First-principles data

Crystal	Space group	Theory	Mean atomic volume [Å^3/atom]	observed
SnPtTe4	#74	DFT-PBEsol	30	-
Si3Ge	#5	DFT-PBEsol	18	-
InScAlN3	#8	PET-OMat-S+D3(BJ) (machine-learned potential)	13	-
NiClI	R3m	PBE+D3(BJ)	24	-
Cd3HgS2Se2	#8	PET-OMAD-S+D3(BJ) (machine-learned potential)	26	-
rock-salt lutetium monosulfide	#225	DFT-r2SCAN	19	volume 18.82 Å³/atom (diffraction)
Hg4TeSe3	#215	Stillinger-Weber (force field)	29	-
Co2B	I4/mcm	SevenNet-l3i5 (machine-learned potential)	9	volume 8.85 Å³/atom (diffraction)
Hg8SeSTe6	Amm2	Stillinger-Weber (force field)	32	-
Ta2AsP	#44	SevenNet-l3i5 (machine-learned potential)	17	-
cubic Ag2O	Pn-3m	DFT (LDA)	17	volume 17.98 Å³/atom (diffraction)
RbAgHfTe3	#11	DFT-PBEsol	31	volume 31.51 Å³/atom (diffraction)
cinnabar-type cadmium telluride	-	DFT-PBEsol	30	CdTe (F-43m): volume 34.01 Å³/atom (diffraction)
β-sodium disulfide	#194	DFT-PBEsol	22	NaS (R-3m): volume 26.23 Å³/atom (diffraction)
Ge2SnSiO8	P1	DFT-r2SCAN	15	-
B2 cobalt aluminide	-	EAM (force field)	11	-
ScInGe2O7	#5	WC	13	-
Hf2SnSiO8	#119	MACE-MPA-0 (machine-learned potential)	12	-
zinc-blende SnC	F-43m	DFT-PBEsol	16	-
Zn3SO2	#36	PET-OMat-S (machine-learned potential)	15	-
Y3ScGaInN6	#8	MACE-MPA-0 (machine-learned potential)	13	-
CoNiCu2	#47	DFT-PBEsol	11	-
GeBiSbTe4	#160	rev-vdW-DF2	32	-
Pb2Cd2Sn2TeSe5	Cm	DFT-PBEsol	27	-